Q: What does HSE06+D3(BJ)-ATM give for WMoSe4 (tungsten molybdenum selenide) (Pmmn) (+1% uniaxial strain along [010], other dimensions held)?
A: The calculated energy band gap is 1.33 eV.
Experiment gives Mo0.5W0.5Se2 (monolayer, P63/mmc) an optical gap of 1.57 eV (monolayer, 300 K, photoluminescence).

Q: What does WC give for W3CrO12 (P4) (on the lattice of W3MoO12) (remark: doubtful)?
A: The calculated energy band gap is 0.00 eV.

Q: What does HSE06 hybrid DFT give for cubic perovskite CsCaBr3 (Pm-3m) (at 3 GPa)?
A: The calculated energy band gap is 5.79 eV.

Q: What does DFT (PBE) give for Li5Sb (lithium antimonide) (R32) (+1.6% biaxial strain in the (0001) plane, other dimensions held)?
A: The calculated energy band gap is 0.00 eV.

Q: What does PBE0@PBE give for Zn2BiNbN4 (zinc bismuth niobium nitride) (Pm) (+1.5% biaxial strain in the (010) plane)?
A: The calculated energy band gap is 2.30 eV.

Q: What does optB88-vdW give for Ti2Pt3Se10 (P-3m1) (+1.2% biaxial strain in the (0001) plane)?
A: The calculated energy band gap is 0.00 eV.

Q: What does WC give for cubic CsPbCl3 (Pm-3m) (+1.6% biaxial strain in the (001) plane)?
A: The calculated energy band gap is 2.02 eV.

Task: estimate the rSCAN result for In2GaAlO6 (indium gallium aluminum oxide) (Cm) (+0.75% uniaxial strain along [010]).
Answer: calculated energy band gap 2.49 eV

Q: What does DFT (PBEsol) give for CaPbTi2O6 (Pmm2) (-0.75% uniaxial strain along [010])?
A: The calculated energy band gap is 2.36 eV.

Task: estimate the DFT (PBEsol) result for rutile VO2 (P42/mnm) (+1.6% biaxial strain in the (100) plane).
Answer: calculated energy band gap 0.00 eV
When unstrained VO2 (monoclinic) is measured, the band gap is 0.7 eV (semiconducting phase below 67 C).

Q: What does GW (G₀W₀@PBE) give for Ga5AlN6 (gallium aluminum nitride) (P3m1)?
A: The calculated energy band gap is 3.42 eV.

Task: estimate the HSE06 hybrid DFT result for WGeO4 (I-4m2).
Answer: calculated energy band gap 0.00 eV

Task: estimate the GFN1-xTB (tight binding) result for Zr2SSe3 (P3m1) (remark: doubtful: it relaxed to a cell whose proportions differ from the given one's by over 8%).
Answer: calculated energy band gap 0.10 eV

Task: estimate the HSE06@PBE result for Ba3GeO5 (I4/mcm).
Answer: calculated energy band gap 4.38 eV

Task: estimate the HSE06 hybrid DFT result for CdZnS2 (cadmium zinc sulfide) (P3m1) (on the lattice of CdZnSe2).
Answer: calculated energy band gap 2.17 eV

Task: estimate the GLLB-SC result for a sheet of In2GaSb3Te9.
Answer: calculated energy band gap 0.34 eV

Task: estimate the SCAN result for YTe (yttrium telluride) (P-6m2) (+1.5% biaxial strain in the (0001) plane).
Answer: calculated energy band gap 0.00 eV
Experiment gives unstrained YTe (Fm-3m) a band gap of 0 eV (a metal, no gap).

Q: What does PBE0@PBE give for orthorhombic Ca3NAs?
A: The calculated energy band gap is 2.57 eV.

Task: estimate the rSCAN result for SrAl2B2O7 (R32).
Answer: calculated energy band gap 5.26 eV

Task: estimate the B3LYP result for SiGe (Pmm2) (+1.5% biaxial strain in the (001) plane).
Answer: calculated energy band gap 1.45 eV
Experimentally, Si0.5Ge0.5 (alloy, amorphous) has an optical gap of 1.43 eV (film, hydrogenated a-Si,Ge:H, about 50 at.% Ge, magnetron sputtered, Tauc plot).

Q: What does DFT (PBE) give for LaNiSi (lanthanum nickel silicide) (I4_1md) (-2% biaxial strain in the (001) plane)?
A: The calculated energy band gap is 0.00 eV.
When unstrained LaNiSi (I41md) is measured, the band gap is 0 eV (a metal, no gap).

Task: estimate the r2SCAN+SOC result for SrZnOsO4 (I4mm) (at 3 GPa).
Answer: calculated energy band gap 0.00 eV

Q: What does GW (G₀W₀@PBE) give for marcasite FeS2?
A: The calculated energy band gap is 0.74 eV.

Q: What does B3LYP give for Hg2Zn2SeSTe2 (P3m1) (+3% uniaxial strain along [0001])?
A: The calculated energy band gap is 0.82 eV.

Task: estimate the LDA+U result for Ba3SrO4 (Pm-3m).
Answer: calculated energy band gap 1.97 eV

Q: What does optB86b-vdW give for Sn2Si4C5Ge (Cm)?
A: The calculated energy band gap is 0.00 eV.

Q: What does DFT (PBEsol) give for LuPO4 (P6_222)?
A: The calculated energy band gap is 5.33 eV.
When LuPO4 (I41/amd) is measured, the band gap is 8.27 eV (approximate value).

Q: What does GW (G₀W₀@PBE) give for CdHgBr2I2 (P-4m2)?
A: The calculated energy band gap is 2.38 eV.

Q: What does revPBE give for a two-dimensional (2D) nanosheet of TiSe2 (titanium selenide) (-0.5% biaxial strain in its plane)?
A: The calculated energy band gap is 0.00 eV.

Q: What does PBEsol+D3 give for zinc-blende BeSe (F-43m)?
A: The calculated energy band gap is 2.43 eV.
As measured, it has a band gap of 4.2 eV.

Task: estimate the DFT (PBE) result for LuScSi2O7 (C2).
Answer: calculated energy band gap 4.62 eV

Q: What does DFT (PBE) give for PbO (Fm-3m) (remark: doubtful: the k-points may have missed a band edge, or a crossing of bands)?
A: The calculated energy band gap is 0.28 eV.
Measurements on PbO (phase not stated) find a band gap of 2.8 eV.